| Formula | Symmetry | Case | Method | Remark | Calculated band gap [eV] | measured |
|---|---|---|---|---|---|---|
| ordered Zn0.5Hg0.5S | P-4m2, No. 115 | - | SCAN+rVV10 | - | 0.84 | - |
| Ba2O6RuSc | Fm-3m, No. 225 | - | HSE06 | not the ground state; doubtful | 1.91 | - |
| AlGa3In4Sb8 | P-4m2, No. 115 | - | GW (G0W0@HSE06) | - | 0.76 | - |
| GeSe4Si3Th4 | C2/m, No. 12 | - | HISS | - | 0.00 | - |
| Ge3SeSn2Te4 | R3m, No. 160 | - | TASK | - | 0.86 | - |
| GaTa | P21/m, No. 11 | - | HSE06 | - | 0.00 | - |
| IrMoRhW | Pmmm, No. 47 | - | LDA | - | 0.00 | - |
| AsBiOS2 | Ima2, No. 46 | - | HSE06 | - | 1.09 | - |
| tetragonal perovskite BaO3Pb | - | biaxially strained by -1% in the (100) plane | PBE0 | - | 1.06 | - |
| Bi4O7 | P-1, No. 2 | biaxially strained by -2% in the (001) plane | GW (G0W0@r²SCAN) | - | 2.33 | unstrained Bi4O7 (P-1): band gap = 1.82 eV (powder, UV-vis diffuse reflectance) |
| c-AsB | - | - | HSE06 | - | 1.86 | band gap = 1.82 eV (cubic (zinc blende), single crystal, 300 K, UV-visible absorption) |
| MoCuPt | I4mm | - | PBEsol | - | 0.00 | - |